the SnGeN2(010) surface (No. 46) (11.5 Å film) was studied in HSE06+D3(BJ), where its calculated lowest direct bandgap equals 1.687 eV. Within r2SCAN, the GaPO4(100) surface (No. 82) (7.4 Å film) (remark: doubtful: it includes the strain energy of another functional's geometry) is found to have a surface energy γ of 1.03 J/m². Within PBE, the NiAs-type CrSb(11-20) surface (8.0 Å film) is found to have a vacuum work function of 4.59 eV. Within PET-OMat-S (machine-learned potential), a neutral Zn vacancy in Zn2Mg3O5 (No. 139) (50-atom cell, from the pure elements) is found to have a ΔEf of 3.60 eV. When AlGaO3 (alloy, R-3c) is measured, the band gap is 6.45 eV (film, XPS energy-loss onset). Within r2SCAN, AlGaO3 (No. 148) is found to have a calculated lowest direct bandgap of 5.126 eV. Within PBE, the Pt2Mo-type Ni2V(001) surface (3.8 Å film) is found to have a calculated bandgap of 0.00 eV. Within LDA, a (100) film of K2Au3 (about 7 Å thick) is found to have a vacuum work function of 3.36 eV. the SnGeSb2Te5(010) surface (No. 8) (12.2 Å film) was studied in r²SCAN+rVV10 (remark: doubtful: it includes the strain energy of another functional's geometry), where its surface energy γ equals 0.30 J/m². Within revPBE, LiScTeSe (R3m) is found to have a mean atomic volume of 31.1 Å³/atom. Within PBEsol, an Ag substitutional in Os (No. 194) (under +1.5% of biaxial strain in the (0001) plane, 4.17% Ag) is found to have an average DOS within approximately ±0.4 eV of the Fermi level of 0.663 states/eV per atom. Within PBEsol, OsNbLi2O6 (No. 148) (remark: doubtful: the cell and its end members may not have kept one structure) is found to have an excess enthalpy over a mechanical mixture of R-3c LiOsO3 and R-3c LiNbO3 of 36.77 meV atom⁻¹. TiHfO4 (No. 119) was studied in HSE06 (remark: doubtful: it includes the strain energy of another functional's geometry), where its excess enthalpy over a mechanical mixture of I41/amd TiO2 and I41/amd HfO2 equals 26.53 meV atom⁻¹. Bi2O2BrCl (Imma) was studied in vdW-DF-cx, where its calculated bandgap equals 2.16 eV. Within revPBE+D3(BJ), CsBC7 (Amm2) is found to have a mean atomic volume of 14.9 Å³/atom. Within PBE, AlGaAs2 (No. 1) is found to have a cell parameter a of 4.059 Å, a b of 7.032 Å and a c-axis lattice parameter of 10.73 Å. NiCu (P4/nmm) was studied in PBEsol, where its mean atomic volume equals 10.8 Å³/atom.